First-principles data

V2FeIr (Cmcm) by r²SCAN => density 11.12 g/cm³, cohesive energy 5.55 eV/atom
Sr2As3O9I (P-3) by r²SCAN+rVV10 => volume 15.8 Å³/atom
BeB2C4 (Cm) by r²SCAN => net moment 0.00 μB/atom
BaCl2 (I41/amd) by DD-RSH-CAM with spin-orbit coupling => calculated band gap 9.39 eV
InAlO3 (P63/mmc) by r²SCAN => density 5.80 g/cm³, cohesive energy 5.45 eV/atom
V4MnNiIrSn (R-3m) by r²SCAN => volume 14.2 Å³/atom
Ti2OsO6 (P21/c) by r²SCAN+U => largest altermagnetic splitting 0.45 eV, mean altermagnetic splitting 0.086 eV, lead of the best altermagnetic order over the best other 0.0 meV per magnetic atom
orthorhombic FeB4 by r²SCAN+DMFT at 600 K with a fixed double counting, paramagnetic => paramagnet's gap by DMFT 0.0 eV, mass enhancement by DMFT 1.17, largest instantaneous local moment along one axis by DMFT 1.57 μB, paramagnet's largest lasting local moment along one axis by DMFT 0.12 μB; vs measured: band gap = 0 eV (a metal, no gap)
Li4Al3H3 (R-3m), no spin by r²SCAN+rVV10 => density 1.63 g/cm³, cohesive energy 2.74 eV/atom, states at Fermi level 0.169 per eV per atom
CrAu7Bi (P2/m) by r²SCAN => net moment 0.00 μB/atom
La2CoN2(211) slab (I4/mmm) by r²SCAN => surface energy 1.06 J/m2
MgIn2Ga (P63/mmc) by r²SCAN => net moment 0.00 μB/atom
CeHSe(103) slab (I41md) by r²SCAN (remark: may be polar) => surface energy 1.05 J/m2
Fe(BF4)F (C2/c) by r²SCAN+U => volume 13.1 Å³/atom
Cu2MgSnS4(001) slab (I-42m) by r²SCAN+rVV10 => surface energy 0.50 J/m2
PtGaAl (F-43m) by r²SCAN => density 9.38 g/cm³, energy above competing phases 8 meV/atom, cohesive energy 4.84 eV/atom, states at Fermi level 0.36 per eV per atom